First-principles data

According to r²SCAN, cubic Fe3Co4Ga (Im-3m, no. 229) has a volume of 11.5 Å³ per atom.

At the r²SCAN level, a (011) slab of triclinic Ge2TcSi21O48 (P1, no. 1) shows a surface energy of 1.42 J/m².

According to the study of doping limits (r2SCAN+rVV10, against HSE06's band edges), orthorhombic ordered CdTe0.25Se0.75 (Pmm2, no. 25) has a n-type doping limit below the conduction-band bottom of -0.74 eV, a p-type doping limit above the valence-band top of -0.19 eV and a lower doping limit of -0.74 eV.

At the r2SCAN+rVV10 level, monoclinic FeRhSb6 (C2/m, no. 12) shows a formation energy of -0.20 eV per atom.

According to HSE06+D3, Sr2Bi2O2Te3 (C2/m) has a calculated band gap of 1.07 eV.

According to G0W0 from r2SCAN, monoclinic Zn2BeTe3 (Cc, no. 9) (against: water) has a calculated band gap by G0W0 of 3.20 eV.

At the r²SCAN level, the (001) surface of CuSbSe (Pmn21) shows a surface energy of 0.36 J/m².

According to r²SCAN, a (121) slab of orthorhombic BaAu3In3 (Pmmn, no. 59) (remark: on (121), N next to Ba, H to Au and Ba) has a barrier to splitting adsorbed NH3 in r2SCAN of 1.85 eV, a barrier to splitting gaseous NH3 in r2SCAN of 1.10 eV and a transition-state energy for splitting NH3 in r2SCAN of 1.098 eV.

At the r²SCAN level, orthorhombic RhPt2 (Immm, no. 71) shows a largest atomic moment of 1.15 μB, a magnetisation of 0.53 T, a size of the spin polarisation at Fermi level of 2 % and a lead of parallel spins over the best other order of 38 meV per magnetic atom.

According to r²SCAN, FePb2 (I4/mcm) has a largest atomic moment of 3.04 μB, a magnetisation of 0.48 T, a size of the spin polarisation at Fermi level of 31 % and a lead of parallel spins over the best other order of 65 meV per magnetic atom.

At the HSE06 level, Ca2Ge3O8 (C2/m) shows a calculated least direct gap of 5.34 eV.

At the r²SCAN level, orthorhombic K2AuP (Cmcm, no. 63) shows a volume of 28.0 Å³ per atom. In the lab, K2AuP (Cmcm) shows a volume of 27.90 Å³/atom (diffraction).